Computed values

PBEsol+D3 run on rock-salt magnesium selenide (Fm-3m), -1% strain applied along the [111] axis finished: calculated smallest direct gap = 2.618 eV [expt.: unstrained MgSe (zincblende, F-43m): band gap 4.0 eV]
HSE06+D3(BJ) run on S2Se4Sn3 (Cm) finished: calculated smallest direct gap = 1.498 eV
HSE06 run on zinc nitride (Zn3N2) (R-3c) finished: calculated smallest direct gap = 1.016 eV [expt.: Zn3N2 (cubic anti-bixbyite, Ia-3): optical gap 1.31 eV (film, optical transmittance and reflectance)]
HSE06 run on ordered Ba0.5Sr0.5WO4 (I-4) finished: calculated smallest direct gap = 6.156 eV